Calculated properties

[r²SCAN+SOC] hexagonal AuZn4Zr (P6/mmm), neutral zirconium vacancy (V_Zr), 36-atom cell, from the pure elements (remark: doubtful: it includes the strain energy of another functional's geometry): formation energy = 2.24 eV
[HSEsol] CaIrIn4 (Pmma), (001) surface, 7.4 Å film: work function Φ = 3.57 eV
[HLE17] cubic CuBC4N4 (copper(I) tetracyanoborate) (P-43m), platinum atom occupying a copper lattice site (Pt_Cu), 1 in 4: net magnetic moment of the simulation cell (spin only) = 1 μ_B, maximum site-projected spin moment = 0.773 μ_B
[r²SCAN+D3(BJ)-ATM] rhombohedral Cu7In6 (R-3m): calculated energy gap = 0.00 eV
[HSE03] cubic Cu5O8Zn (F-43m), neutral zinc-on-copper antisite (Zn_Cu) (6-fold site), 28-atom cell: net magnetic moment of the simulation cell (spin only) = 17 μ_B, maximum site-projected spin moment = 1.087 μ_B
[r2SCAN] rhombohedral Cu6Zn (R-3), lithium atom occupying a zinc lattice site (Li_Zn), 1 in 4: substitutional energy = 0.23 eV
[r2SCAN] 2H-aluminum nitride, lithium atom occupying an aluminum lattice site (Li_Al), 1 in 36: cell length a = 3.113 Å, lattice parameter c = 4.982 Å, average nearest-neighbor distance at the 4-coordinate dopant site = 2.057 Å, change in cell volume per atom = 0.490 %
[HSE06] monoclinic GePd3RuSi3 (Pm): calculated energy gap = 0.00 eV
[HSEsol] hexagonal CrIr6Ti (P-6m2), gold atom occupying an iridium lattice site (Au_Ir) (site 2 of 2), 1 in 18: density of electronic states g(E) within roughly 0.4 eV on either side of the Fermi level = 0.406 states/eV per atom
[SOGGA] tetragonal AgBr6Cs2Cu(100) (I4/mmm), 7.4 Å film: valence band maximum below the vacuum level = 6.05 eV
[r2SCAN] Ca2MnPd9 (P4/mmm), neutral Pd vacancy (site 1 of 4), 24-atom cell, from the pure elements: formation energy = 1.35 eV
[LDA] CdI2-type VBr2 (P-3m1), sheet, 1 layer (remark: not the ground state): maximum site-projected spin moment = 2.530 μ_B
[r2SCAN] LaRhGa, (10-10) film, about 12 Å thick (on the ordered crystal's own axes): work function Φ = 2.53 eV
[r²SCAN+D3(BJ)] tungstenite (tungsten disulfide) (P6_3/mmc), lanthanum atom occupying a tungsten lattice site (La_W), 1 in 8: cell length a = 3.282 Å, lattice parameter c = 12.32 Å, average nearest-neighbor distance at the 6-coordinate dopant site = 2.673 Å, change in cell volume per atom = 6.614 %
[r2SCAN] orthorhombic Ga2NTa4(100) (Pbam), 3.6 Å film: work function Φ = 4.25 eV
[r2SCAN] Hf2InZn, (110) film, about 8 Å thick: density of electronic states g(E) within roughly 0.2 eV on either side of the Fermi level = 0.897 states/eV per atom
[PBEsol] tetragonal GeHfTi(001) (I4/mmm), 7.4 Å film: work function Φ = 3.39 eV
[HSE06] orthorhombic Ag2GeS4Si(110) (Pmn2_1), 10.3 Å film: EA = 3.23 eV
[r2SCAN] Ti4C3N (Pm-3m), O substituting for N, 1 in 4: cell length a = 4.309 Å, average nearest-neighbor distance at the 6-coordinate dopant site = 2.209 Å, change in cell volume per atom = 0.135 %
[r2SCAN] Cs2Cu3HfF12 (R-3m) (remark: not the ground state): cell length a = 7.125 Å, lattice parameter c = 20.53 Å [expt.: a = 7.163, c = 20.49 Å (295 K)]
[HSE06] V5Cr (P63/mmc), neutral V vacancy (12-fold site), 36-atom cell, V-rich (remark: doubtful: it includes the strain energy of another functional's geometry): formation energy = 3.05 eV
[r²SCAN+D3(BJ)] rhombohedral HfMgO6V2 (R3): maximum site-projected spin moment = 1.660 μ_B
[r2SCAN] cubic AlCrMnTi(110) (F-43m), 6.3 Å film (remark: doubtful): mean NN distance = 2.580 Å, geometric slab thickness excluding atomic radii = 4.345 Å, minimum atomic pair distance r_min = 2.527 Å
[LDA] trigonal Al2CNTa4 (P-3m1) (remark: doubtful: it includes the strain energy of another functional's geometry): formation energy = -0.77 eV atom⁻¹